Simulation summary

Crystal, Space group, Case, observed, Functional, Remark, Theoretical Eg [eV]
anhydrous copper nitroprusside (FeCuC5N6O), -, "biaxial ε∥ = +0.8%, (110) plane", -, DFT (r2SCAN), -, 1.78
MnTiCl6, R-3, "+1.12% shear, axes [11-20] and [0001]", -, DFT (r2SCAN), -, 1.41
antiperovskite Ti3AlN, -, -, -, SCAN, -, 0.00
MnAgIn2Te4, I-42m, -1.5% biaxial strain in the (001) plane, -, DFT (PBEsol), -, 0.00
Zn4SSe2Te, I-42m, -, -, DFT (r2SCAN), -, 1.89
CsLaCdCl6, P312, -, -, DFT (r2SCAN), -, 4.80
LaMn2Sn2N, Cmmm, keeping the LaMn2Ge2N lattice, -, DFT (PBEsol), -, 0.00
Cu3AsSe4, P-43m, -, Cu3AsSe4 (I-42m): band gap = 0.88 eV (298 K), hybrid DFT (HSE06), -, 0.00
NpSb2, P4/nmm, -, -, hybrid DFT (HSE06), not the ground state, 0.00
BaZr4O9, Pmmn, -, -, hybrid DFT (HSE06), -, 6.03
Au4Cu3In, I4/mmm, +2.4% [100] uniaxial strain, -, v2-sregTM, -, 0.00
AgGaS2 (silver gallium disulfide), P-4m2, keeping the AgGaSe2 lattice, "unstrained AgGaS2 (I-42d): band gap = 2.7 eV (77 K, photoluminescence excitation)", r²SCAN0, -, 2.39